{"compound": "NiTa2O6", "space_group": "P42/mnm", "method": "HSE06", "largest local spin magnetic moment μ_spin [Bohr magnetons]": 1.758, "experimental value": "ordered moment 1.93 μB (tri-rutile, for Ni, 2 K, neutron powder diffraction)"}
{"compound": "ScBa₂AsS₅O", "space_group": "I4mm, tetragonal", "method": "r2SCAN", "DOS near E_F (about ±0.4 eV) [states/eV per atom]": 0.423}
{"compound": "3R-molybdenum diselenide", "space_group": "R3m, rhombohedral", "system": "+1% uniaxial strain along [1-100]", "method": "HSE06+D3", "remark": "without LO-TO splitting", "highest optical phonon frequency at Γ [1/cm]": 369, "experimental value": "MoSe2 (2H, P63/mmc): highest zone-centre phonon 353 cm⁻¹ (few layers, film, 2 layers, 300 K, confocal Raman)"}
{"compound": "InAuS₂", "space_group": "P4₂/m, tetragonal", "method": "PBEsol", "formation energy [eV/atom]": -0.33}
{"compound": "BN (boron nitride)", "space_group": "P-6m2, hexagonal", "method": "QSGW", "computed E_gap [eV]": 7.06, "experimental value": "optical gap 6.04 eV (deep-UV cryogenic micro-photoluminescence of the exciton)"}
{"compound": "AlAgPtRu", "space_group": "F-43m, cubic", "method": "PBEsol", "elastic stiffness constant C44 [GPa]": 93.75, "Poisson's ratio (Hill)": 0.376, "speed of sound (longitudinal, polycrystalline) [km s⁻¹]": 4.785, "transverse sound velocity v_t of the polycrystalline aggregate [km s⁻¹]": 2.132, "Θ_D (elastic) [K]": 293.1}
{"compound": "SrMg2Se3", "space_group": "Immm", "method": "SG4", "bulk modulus B_0 [GPa]": 56}
{"compound": "AlGa₄As₅", "space_group": "I-4, tetragonal", "method": "PBEsol", "atomic volume [Å^3/atom]": 22.7}
{"compound": "NiYP₂", "space_group": "I-4m2, tetragonal", "method": "optB88-vdW", "DOS near E_F (about ±0.2 eV) [states/eV per atom]": 0.328, "Fermi velocity averaged over the Fermi surface [10⁵ m/s]": 5.870}
{"compound": "ZrNb₄S₉Te", "space_group": "P3m1, trigonal", "method": "r²SCAN+D3(BJ)", "ρ [g/cc]": 4.703, "average nearest-neighbour interatomic distance [Å]": 2.513, "a [Å]": 3.464, "c-axis length [Å]": 29.87, "average distance from the Nb site to its first coordination shell [Å]": 2.486}
{"compound": "Al₃InP₂Sb₂", "space_group": "R3m, rhombohedral", "method": "PBEsol", "atomic volume [Å^3/atom]": 25.8}
{"compound": "Zn6Se5S", "space_group": "P31m", "method": "MS2", "directional harmonic mean hole mass ⟨1/m_h*⟩⁻¹ [m_0]": 0.344}
{"compound": "SrRaSTe", "space_group": "R3m, rhombohedral", "system": "+1% uniaxial strain along [0001]", "method": "HSE06", "computed E_gap [eV]": 2.48}
{"compound": "Cu₂ScMg", "space_group": "Fm-3m, cubic", "method": "HSE06", "DOS near E_F (about ±0.2 eV) [states/eV per atom]": 0.560, "Fermi velocity averaged over the Fermi surface [10⁵ m/s]": 6.144, "Voigt–Reuss–Hill shear modulus [GPa]": 35.89, "Young's modulus E in the Hill approximation [GPa]": 93.48, "elastic stiffness constant C11 [GPa]": 111.0, "elastic stiffness constant C12 [GPa]": 62.73}
{"compound": "post-perovskite magnesium metagermanate", "space_group": "Cmcm, orthorhombic", "system": "+2% biaxial strain in the (010) plane", "method": "SCAN", "ΔE vs. the undeformed cell [meV per atom]": 9.989, "average in-plane stress (tensile positive) [GPa]": 9.053}
{"compound": "Rb₂Sb₂STe₂Se", "space_group": "P1, triclinic", "method": "HSE06", "formation energy [eV/atom]": -0.66}
{"compound": "Hf₂SbS", "space_group": "R3m, rhombohedral", "method": "BLYP", "remark": "doubtful: it includes the strain energy of another functional's geometry", "formation energy [eV/atom]": -0.69}
{"compound": "Ti₂W₄C₃Si₃", "space_group": "P3m1, trigonal", "method": "r2SCAN", "atomic volume [Å^3/atom]": 12.6}
{"compound": "Cr₂SrC₂", "space_group": "I4/mmm, tetragonal", "system": "-1% biaxial strain in the (001) plane", "method": "HSE06", "DOS near E_F (about ±0.2 eV) [states/eV per atom]": 0.228, "spin polarization near the Fermi level [%]": -0.90, "largest local spin magnetic moment μ_spin [Bohr magnetons]": 2.263}
{"compound": "Zn₅Hg₂S₄Se₃", "space_group": "R3m, rhombohedral", "method": "r2SCAN", "a [Å]": 3.973, "c-axis length [Å]": 69.55, "ρ [g/cc]": 5.728, "average nearest-neighbour interatomic distance [Å]": 2.416}
{"compound": "Fe₂CrCSn", "space_group": "P4/mmm, tetragonal", "system": "-1.5% uniaxial strain along [001]", "method": "PET-OMat-S (machine-learned potential)", "remark": "without LO-TO splitting", "highest optical phonon frequency at Γ [1/cm]": 672}
{"compound": "ZnSe (zinc selenide)", "space_group": "P3m1, trigonal", "system": "+3% biaxial strain in the (0001) plane, other dimensions held", "method": "r2SCAN", "remark": "without LO-TO splitting", "highest optical phonon frequency at Γ [1/cm]": 233, "experimental value": "unstrained ZnSe (zinc blende, F-43m): highest zone-centre phonon 205 cm⁻¹ (powder, 300 K, Raman scattering)"}
{"compound": "Al₂In₃N₅", "space_group": "Imm2, orthorhombic", "method": "sX-LDA", "computed direct band gap [eV]": 1.392, "experimental value": "Al0.40In0.60N (alloy, P63mc): optical gap 2.3 eV (film, 298 K, apparent gap, high residual carrier concentration, optical transmittance)"}
{"compound": "SnCd₃Se₄", "space_group": "I-42m, tetragonal", "method": "HSE06", "atomic volume [Å^3/atom]": 31.2}